First-principles data

With GGA-PBEsol, we obtain for MnAl2Ge (P63/mmc) (on the lattice of MnAl2Si) a mean nearest-neighbor separation of 2.444 Å and an average distance from the Ge site to its 3 nearest neighbors of 2.292 Å.

With rVV10, we obtain for triclinic C10H4Cl2N2S (#2) (6 GPa) a mean atomic volume of 10.2 A^3/atom. Experimentally, C10H4Cl2N2S (P-1) at ambient pressure has a volume of 13.25 Å³/atom (299 K, diffraction).

Calculations on trigonal NbMo3Se7Te (#156) ((0001) in-plane biaxial strain of -2%) with rev-vdW-DF2 yield a mean atomic volume of 20.7 A^3/atom.

With GGA-PBEsol, we obtain for BaZnGa2 (Cmcm) (on the lattice of SrZnGa2) a mean nearest-neighbor separation of 2.749 Å and an average distance from the Ba site to its 17 nearest neighbors of 3.383 Å.

With r²SCAN, we obtain for HfTaMo2O8 (C2/m) a calculated band gap E_g of 0.00 eV.

Calculations on trigonal NaTlZn2P2 (#164) with PET-OMat-S (machine-learned potential) yield a bulk modulus B of 39 GPa.

Calculations on MgMnF6 (Fm-3m) (spins 90° spiral) with HSE06 yield a calculated band gap E_g of 5.09 eV.

Calculations on orthorhombic Co3Ni3Al5Ge (#35) with MACE-MPA-0 (machine-learned potential) yield a softest optical mode frequency at q = 0 (negative if unstable) of 107.4 cm⁻¹.

With LDA, we obtain for rhombohedral WSi3C4 (#160) a density of states N(E) averaged over approximately E_F ± 0.2 eV of 0.215 states/eV per atom.

Calculations on ZrS3 (Cmcm) (at 4.5 GPa) with vdW-DF yield a mean atomic volume of 20.8 A^3/atom.

With PET-OMat-S (machine-learned potential), we obtain for orthorhombic Nb5VCoAg (#25) (remark: without LO-TO splitting) a highest-frequency Γ mode without LO–TO splitting of 282 cm⁻¹.

With HISS, we obtain for Hf3VRh4 (I4/mmm) (on the lattice of Nb3VRh4) a calculated band gap E_g of 0.00 eV.

Calculations on CuNi2IO6 (R3) with r²SCAN (remark: doubtful; without LO-TO splitting) yield a highest-frequency Γ mode without LO–TO splitting of 535 cm⁻¹.

With HSE06+D3, we obtain for CO2 (Pbcn) (remark: doubtful: two programs disagree under rVV10) an a of 4.863 Å and a length of lattice vector b of 6.433 Å.

Calculations on Sr3MnN3 (P63/m) (spins ferromagnetic) with GGA-PBEsol yield a calculated band gap E_g of 0.00 eV.

Calculations on fluorite-type PtSn2 ((111) in-plane biaxial strain of -1.5%) with HSE06 yield a mean atomic volume of 22.2 A^3/atom. As measured, unstrained PtSn2 (Fm-3m) has a volume of 22.25 Å³/atom (diffraction).

Calculations on MgNbCu2 (Fm-3m) with GGA-PBEsol yield a C44 of 89.75 GPa, an isotropic Poisson ratio (VRH) of 0.306, an isotropic aggregate V_P of 5.549 km/s, a transverse elastic wave velocity in the polycrystal of 2.931 km/s and a θ_D from the mean sound velocity of 399.6 K.

With GGA-PBEsol, we obtain for tetragonal Cs2InH5 (#123) a static k value of 14.4.

With HSE06+D3, we obtain for orthorhombic carbon tetrafluoride (CF4) (#36) a m_e* of 0.68 m₀.

With SCAN+rVV10, we obtain for trigonal TiTa6Nb2 (#164) a density of states N(E) averaged over approximately E_F ± 0.2 eV of 1.308 states/eV per atom.

With HSE06, we obtain for rhombohedral Tl3SeO3F3 (#160) an E_f of -1.17 eV per atom.

With LDA, we obtain for tetragonal carbon disulfide (CS2) (#136) a mean atomic volume of 22.8 A^3/atom.

With PET-OMAD-S (machine-learned potential), we obtain for orthorhombic Sc4SbS2 (#63) ((001) in-plane biaxial strain of -1.5%) a mean atomic volume of 19.4 A^3/atom.

Calculations on tetragonal MgTaAu6 (#123) ((100) in-plane biaxial strain of -1.2%) with HSE06 yield a density of states N(E) averaged over approximately E_F ± 0.2 eV of 0.430 states/eV per atom, an elastic strain energy of -0.048 meV atom⁻¹ and a direction-averaged in-plane stress σ_ip (positive for tension) of -0.251 GPa.

With rMS-RPBEl, we obtain for tetragonal MnCoGa (#107) an E_f of -0.27 eV per atom.

With HSE06, we obtain for triclinic Al8GaSi (#1) an E_f of 0.07 eV per atom.

Calculations on rhombohedral Mg2Sc2Pt3 (#166) ((0001) in-plane biaxial strain of +1.5%) with PET-OMAD-S (machine-learned potential) yield a mean atomic volume of 18.6 A^3/atom.

Calculations on tetragonal Ca2Zn7Al (#115) with PBEsol+SOC yield a density of states N(E) averaged over approximately E_F ± 0.2 eV of 0.457 states/eV per atom.

Calculations on rhombohedral TiVMo2O6 (#146) with HSE06 (remark: doubtful) yield a calculated band gap E_g of 0.00 eV.

With BEEF-vdW, we obtain for La4Ag2MgGa (R-3m) a density of states N(E) averaged over approximately E_F ± 0.2 eV of 1.304 states/eV per atom.

With optB88-vdW, we obtain for K2VCl3F (Immm) (spins alternating (001) planes) a magnetization M of 0.00 μB per atom.

Calculations on RbCdCO3H (P-6m2) with vdW-DF-cx (remark: doubtful) yield a direction-averaged hole mass m_h (harmonic mean) of 4.000 m₀.